{"formula": "CeSi₅", "sg": "Immm, orthorhombic", "xc": "r2SCAN", "unscreened plasma energy of the conduction electrons [eV]": 5.18, "lowest of the three principal unscreened plasma energies [eV]": 3.89, "lowest-energy plasmon [eV]": 16.46, "−Re(ε)/Im(ε) at a wavelength of 633 nm": 0.13, "αs (opaque sample) [%]": 35, "luminous transmittance of a 10 nm thick film [%]": 16}
{"formula": "MgV₂Ru₃", "sg": "P4/mmm, tetragonal", "xc": "r2SCAN", "single-crystal elastic constant C11 [GPa]": 391, "single-crystal elastic constant C12 [GPa]": 137, "single-crystal elastic constant C13 [GPa]": 107, "single-crystal elastic constant C33 [GPa]": 298, "single-crystal elastic constant C44 [GPa]": 101, "single-crystal elastic constant C66 [GPa]": 113}
{"formula": "CsPrSiTe4", "sg": "P21/m", "xc": "r2SCAN+rVV10", "atomic volume [Å^3/atom]": 38}
{"formula": "Sr₃Zn₃Bi", "sg": "P6₃/m, hexagonal", "xc": "r2SCAN", "atomic volume [Å^3/atom]": 31}
{"formula": "La2RhPtZn4", "sg": "Amm2", "xc": "r2SCAN", "avg. Bader charge (La) [e]": 1.44, "avg. Bader charge (Rh) [e]": -1.12, "avg. Bader charge (Pt) [e]": -1.39, "avg. Bader charge (Zn) [e]": -0.09}
{"formula": "AgMn₂InS₄", "sg": "I4̄2m, tetragonal", "xc": "r2SCAN", "modulus of elasticity in shear [GPa]": 16.2, "Young's modulus (Y) [GPa]": 44.7, "transverse contraction ratio": 0.38, "crystallographic density Dx [g/cm^3]": 4.18, "incompressibility K [GPa]": 59.9, "universal anisotropy factor AU": 0.95}
{"formula": "SrLaGe₂", "sg": "Pmc2₁, orthorhombic", "xc": "r2SCAN", "atomic volume [Å^3/atom]": 28}
{"formula": "ordered W₀.₅Mo₀.₅S₂", "sg": "P3̄m1, trigonal", "xc": "GW (G0W0@r2SCAN)", "computed Eg [eV]": 1.4, "measured": "W0.5Mo0.5S2 (alloy, P63/mmc): band gap 1.4 eV (photoluminescence at ambient conditions)"}
{"formula": "Pd₆AuH₃", "sg": "P1, triclinic", "xc": "r2SCAN", "resistivity × MFP, worst axis [×10⁻¹⁶ Ω m²]": 14.3}
{"formula": "CuAl2Si2O7F2", "sg": "Pnma", "xc": "r2SCAN shifted to the HSE06 gap", "refractive index n (λ → ∞)": 1.59, "high-frequency dielectric constant": 2.53, "refractive index at 589 nm": 1.60, "long-wavelength Δn": 0.052, "optical anisotropy Δn (589 nm)": 0.056, "Vd": 69}
{"formula": "Ce₂H₂BrCl₃", "sg": "P3m1, trigonal", "xc": "r2SCAN+rVV10", "width of the fully spin-polarized energy window below the VBM [eV]": 2.46, "width of the fully spin-polarized energy window above the CBM [eV]": 0.83}
{"formula": "Sr₂ScAlS₅", "sg": "Cmc2₁, orthorhombic", "xc": "r2SCAN shifted to the HSE06 gap", "absorption threshold for vertical transitions at α = 1 μm⁻¹ [eV]": 3.50, "computed offset of the absorption onset above the band gap [eV]": 0.53, "absorption threshold for vertical transitions at α = 10 μm⁻¹ [eV]": 4.12, "α_dir(589 nm) [per μm]": 0.00, "theoretical maximum power conversion efficiency of a 0.5 μm thick solar cell from direct absorption [%]": 1.4}